DFT results

Mg5 Zr3 [I4/mmm, tetragonal] / r2SCAN / volume per atom: 22.1 Å3/atom
Co2 Cu1 Pt1 [Pmmm, orthorhombic] / PET-OMat-S (machine-learned potential) / volume per atom: 12.5 Å3/atom
Au1 Bi4 Cu1 In2 [P3m1, trigonal] / PET-OMat-S (machine-learned potential) / volume per atom: 28.5 Å3/atom
Ga5 Ir2 [C2/c, monoclinic], -1% uniaxial strain along [010] / PET-MAD-S 1.6 (machine-learned potential) / volume per atom: 16.3 Å3/atom
B1 Mg2 Pd6 [Fm-3m, cubic] / PBEsol / volume per atom: 14.3 Å3/atom
Bi3 Cd4 Rb1 [P4/mmm, tetragonal] / PBEsol / volume per atom: 31.7 Å3/atom
CAl4Cl6O [R3m] / SevenNet-l3i5+D3(BJ) (machine-learned potential) / volume per atom: 26.4 Å3/atom
AgAlS2 [Ama2] / LDA / volume per atom: 20.3 Å3/atom; vs experimental value: AgAlS2 (P3m1): volume = 18.14 Å³/atom (diffraction)
Na2 P1 Rb1 [R3m, rhombohedral] / PET-MAD-S 1.6 (machine-learned potential) / volume per atom: 32.8 Å3/atom
Ba1 La4 Y4 [I4/mmm, tetragonal] / vdW-DF3-opt2 / volume per atom: 35.0 Å3/atom
ordered Ga0.875Al0.125N [Cm, monoclinic], at 6 GPa / CHGNet 0.3.0 (machine-learned potential) / volume per atom: 11.2 Å3/atom
La4 Mg1 Sr1 [P4/mmm, tetragonal] / MACE-MPA-0 (machine-learned potential) / volume per atom: 37.4 Å3/atom
Hf1 N1 Sn1 Zn1 [Cmcm, orthorhombic] / rVV10 / volume per atom: 19.3 Å3/atom
Al2 Mo1 Ti3 [P4/mmm, tetragonal] / PBEsol / volume per atom: 15.7 Å3/atom
Au2 Cd1 Mn1 [Fm-3m, cubic] / SevenNet-l3i5 (machine-learned potential) / volume per atom: 18.1 Å3/atom
H6 Li1 Na2 Rh1 [P-3m1, trigonal] / MACE-MPA-0 (machine-learned potential) / volume per atom: 12.0 Å3/atom
Y2InGaAl3P7 [Cm] / r2SCAN / volume per atom: 23.9 Å3/atom
Ru1 Si2 [Immm, orthorhombic] / LDA / volume per atom: 13.6 Å3/atom
Cu1 Mg4 Pd3 [Fmmm, orthorhombic] / PBEsol / volume per atom: 15.5 Å3/atom
Ruddlesden–Popper Sr3Ti2O7 [I4/mmm], +1.5% biaxial strain in the (100) plane / MACE-MPA-0+D3(BJ) (machine-learned potential) / volume per atom: 13.3 Å3/atom; vs experimental value: unstrained Sr3Ti2O7 (I4/mmm): volume = 12.92 Å³/atom (diffraction)
Au1 In1 Sb1 [I4mm, tetragonal] / r2SCAN / volume per atom: 23.3 Å3/atom
ordered Ge2ZnO2Br1.5Cl0.5 [P1, triclinic], at 4 GPa / BEEF-vdW / volume per atom: 17.9 Å3/atom
ordered Ge0.5Sn0.5S0.25Te0.75 [Pmmm, orthorhombic] / PET-OMAD-S (machine-learned potential) / volume per atom: 26.7 Å3/atom
Ga1 Pd1 Zr1 [P63/mmc, hexagonal] / OFR2 / volume per atom: 16.6 Å3/atom
P3-type NaVS2, -2% uniaxial strain along [11-20] / SevenNet-0 (machine-learned potential) (remark: not the ground state) / volume per atom: 18.2 Å3/atom; vs experimental value: unstrained NaVS2 (R3m): volume = 16.98 Å³/atom (diffraction)
C14H24Pb2 [C2/m, monoclinic] / HSE06+D3 / volume per atom: 11.1 Å3/atom
Pb4SnSe2Te3 [Imm2], +4.5% biaxial strain in the (010) plane / GFN1-xTB (tight binding) / volume per atom: 29.9 Å3/atom
Ni3Cu3Ga2 [Pmmm] / HSE06 / volume per atom: 11.7 Å3/atom
zircon lutetium vanadate, +1% uniaxial strain along [110] / PBEsol / volume per atom: 12.7 Å3/atom; vs experimental value: unstrained LuVO4 (I41/amd): volume = 12.80 Å³/atom (298 K, diffraction)
In2SeS [P-6m2], -1% biaxial strain in the (0001) plane / LDA / volume per atom: 26.0 Å3/atom
Hg1 Pb1 Se6 Sn4 [P2/m, monoclinic] / r2SCAN / volume per atom: 27.0 Å3/atom
Ba1 Hg3 Mg2 O6 [C2/m, monoclinic] / r2SCAN / volume per atom: 16.0 Å3/atom